DFT results

Ga₂AlAs₃ (I4̄m2, no. 119), +1% (001) biaxial strain / HSE06@PBE / theoretical minimum direct band gap 1.155 eV
GaSc4N5 (R-3m) / HSE06 / theoretical minimum direct band gap 2.506 eV
M'-YTaO₄ (P2/c, no. 13), +0.5% (100) biaxial strain / TPSS / theoretical minimum direct band gap 4.531 eV [experiment: unstrained YTaO4 (C2/c): optical gap = 5.0 eV (single crystal, absorption edge from Tauc plots of polarized transmittance)]
InNbO₄ (Cmmm, no. 65) / GW (G0W0@PBEsol) / theoretical minimum direct band gap 3.458 eV
NiO (P42/mmc), -1% uniaxial strain along [100] / HSE06 / theoretical minimum direct band gap 2.269 eV [experiment: unstrained NiO (R-3m): band gap = 4.0 eV (powder, O K-edge x-ray emission and absorption)]
antiperovskite Na₃OBr / HSE06@PBE / theoretical minimum direct band gap 3.358 eV
Sr3CaSe4 (Cmmm), -1.6% biaxial strain in the (001) plane / r2SCANh / theoretical minimum direct band gap 3.100 eV
Al2PSb (P3m1) / HSE06 / theoretical minimum direct band gap 0.920 eV
B₂PN (P4̄m2, no. 115), -2.4% (001) biaxial strain, out-of-plane dimension fixed / GFN1-xTB (tight binding) / theoretical minimum direct band gap 3.490 eV
ZrGeO4 (P21/c) / r2SCAN / theoretical minimum direct band gap 3.199 eV
rutile TiO2 (P42/mnm), on the lattice of MoO2 / HSE06 / theoretical minimum direct band gap 3.055 eV [experiment: unstrained TiO2 (rutile, P42/mnm): smallest direct gap = 3.2 eV]
lonsdaleite (C) (P6₃/mmc, no. 194), +0.8% (0001) biaxial strain / GW (G0W0@PBE) / theoretical minimum direct band gap 6.513 eV [experiment: unstrained C (diamond, Fd-3m): smallest direct gap = 7.4 eV (298 K)]